{"formula": "Al3CrO6", "sg": "Pc", "case": "at 300 K", "xc": "r²SCAN+U", "phonon thermal conductivity [W/m·K]": 26, "lattice thermal conductivity κ_pure of isotopically pure material [W/m·K]": 26, "κL at 100 nm grain size [W/m·K]": 14, "lattice contribution to the thermal diffusivity [mm²/s]": 8.6, "isochoric heat capacity per unit volume [MJ/(m³ K)]": 3.06, "anharmonic linewidth/frequency (heat-capacity-weighted, %)": 0.74}
{"formula": "Ti2GeSi3", "sg": "Pmmn", "case": "at 600 K", "xc": "DFT-r2SCAN", "remark": "metallic, and in good metals electrons carry most of the heat; by r2SCAN, their part is 38 W/(m K) at 300 K; the lattice part leaves out scattering by electrons, so may be too high", "lattice thermal conductivity along the a axis [W/m·K]": 12, "lattice contribution to the b-axis thermal conductivity [W/m·K]": 12, "c-axis phonon thermal conductivity kph [W/m·K]": 3.6}
{"formula": "CdCl2", "sg": "R-3m", "case": "at 300 K", "xc": "r²SCAN+rVV10", "phonon thermal conductivity [W/m·K]": 2.7, "lattice thermal conductivity κ_pure of isotopically pure material [W/m·K]": 2.7, "κL at 100 nm grain size [W/m·K]": 2.0, "lattice contribution to the thermal diffusivity [mm²/s]": 1.7, "isochoric heat capacity per unit volume [MJ/(m³ K)]": 1.60, "anharmonic linewidth/frequency (heat-capacity-weighted, %)": 4.6}
{"formula": "Ba3Nb2O2(PO4)4", "sg": "P-1", "case": "at 300 K", "xc": "DFT-r2SCAN", "lattice thermal conductivity along the a axis [W/m·K]": 1.1, "lattice contribution to the b-axis thermal conductivity [W/m·K]": 0.75, "c-axis phonon thermal conductivity kph [W/m·K]": 0.82}
{"formula": "bismite (Bi2O3)", "case": "at 300 K", "xc": "DFT-r2SCAN", "phonon thermal conductivity [W/m·K]": 1.8, "lattice thermal conductivity κ_pure of isotopically pure material [W/m·K]": 1.8, "κL at 100 nm grain size [W/m·K]": 1.5, "lattice contribution to the thermal diffusivity [mm²/s]": 0.86, "isochoric heat capacity per unit volume [MJ/(m³ K)]": 2.14, "anharmonic linewidth/frequency (heat-capacity-weighted, %)": 4.3}
{"formula": "yttrium francisite (YCu3O2(SeO3)2Cl)", "case": "at 300 K", "xc": "DFT-r2SCAN", "phonon thermal conductivity [W/m·K]": 1.2, "lattice thermal conductivity κ_pure of isotopically pure material [W/m·K]": 1.3, "κL at 100 nm grain size [W/m·K]": 1.2, "lattice contribution to the thermal diffusivity [mm²/s]": 0.53, "isochoric heat capacity per unit volume [MJ/(m³ K)]": 2.34, "anharmonic linewidth/frequency (heat-capacity-weighted, %)": 7.0}
{"formula": "Y2ZnTiO6", "sg": "R3", "case": "at 600 K", "xc": "DFT-r2SCAN", "phonon thermal conductivity [W/m·K]": 2.8, "lattice thermal conductivity κ_pure of isotopically pure material [W/m·K]": 2.8, "κL at 100 nm grain size [W/m·K]": 2.3, "lattice contribution to the thermal diffusivity [mm²/s]": 0.86, "isochoric heat capacity per unit volume [MJ/(m³ K)]": 3.24, "anharmonic linewidth/frequency (heat-capacity-weighted, %)": 6.3}
{"formula": "chalcopyrite CuGaS2", "sg": "I-42d", "case": "at 300 K", "xc": "DFT-r2SCAN", "lattice thermal conductivity along the a axis [W/m·K]": 11, "lattice contribution to the b-axis thermal conductivity [W/m·K]": 11, "c-axis phonon thermal conductivity kph [W/m·K]": 12, "observed": "thermal conductivity = 9.3 W/(m K) (295 K)"}